{"compound": "C₁₈H₄Cl₄N₄S₄", "space_group": "P1̄, no. 2", "method": "HSE06+D3", "calculated E_gap [eV]": 2.0}
{"compound": "GdH₃", "space_group": "P6₃/mmc, no. 194", "system": "(0001)-plane biaxial strain: +2%", "method": "PBEsol+SOC", "calculated E_gap [eV]": 0.0, "lab value": "GdH3 (P-3c1): optical gap 2.55 eV (at an unstated temperature, by optical transmission, on a film)"}
{"compound": "CuNCO", "space_group": "P2₁/m, no. 11", "system": "under biaxial strain of +1.5% in the (001) plane, other dimensions fixed", "method": "evGW@r²SCAN", "calculated E_gap [eV]": 5.7}
{"compound": "Sr2In3GaO8", "space_group": "R-3m", "method": "DD-r²SCANH", "calculated E_gap [eV]": 4.4}
{"compound": "Cd₂SnS₂Te", "space_group": "P3m1, no. 156", "method": "PBEsol", "calculated E_gap [eV]": 0.0}
{"compound": "perovskite LaNiO₃", "space_group": "R3̄c, no. 167", "system": "[11̄00] axis strained uniaxially by +2.4%", "method": "HSE06", "calculated E_gap [eV]": 0.0, "lab value": "unstrained LaNiO3 (R-3c): band gap 0 eV (a metal, no gap)"}
{"compound": "CaIn₂S₄", "space_group": "R3m, no. 160", "method": "CAM-B3LYP", "calculated E_gap [eV]": 4.4, "lab value": "CaIn2S4 (Fd-3m): optical gap 2.03 eV (powder, direct, hydrothermal microspheres, UV-Vis DRS Tauc plot)"}
{"compound": "Zr₃Ir₂RhIn₃", "space_group": "P6̄2m, no. 189", "method": "HSE06", "calculated E_gap [eV]": 0.0}
{"compound": "PbSn2ZnTe4", "space_group": "P2/m", "method": "N12", "calculated E_gap [eV]": 0.0}
{"compound": "TaMnNiRh", "space_group": "I4̄m2, no. 119", "method": "PBEsol", "calculated E_gap [eV]": 0.0}
{"compound": "TlVF₈", "space_group": "Amm2, no. 38", "method": "evGW0@r²SCAN", "calculated E_gap [eV]": 4.6}
{"compound": "ScPtNiGa", "space_group": "P6₃mc, no. 186", "method": "PBEsol+DMFT", "calculated E_gap [eV]": 0.0}
{"compound": "C₁₆H₂₂Br₆F₂N₂Sn", "space_group": "P1̄, no. 2", "method": "BEEF-vdW", "calculated E_gap [eV]": 1.9, "lab value": "optical gap 2.58 eV"}
{"compound": "AsSbSeTe₂", "space_group": "R3m, no. 160", "method": "B1WC", "remark": "doubtful", "calculated E_gap [eV]": 0.4}
{"compound": "C₁₂H₁₆Cl₄N₂O₆Pt", "space_group": "P1̄, no. 2", "system": "4 GPa", "method": "LDA", "calculated E_gap [eV]": 1.2}
{"compound": "Ti2Pt3S3Se7", "space_group": "P3m1", "method": "MS-PBEl", "calculated E_gap [eV]": 0.0}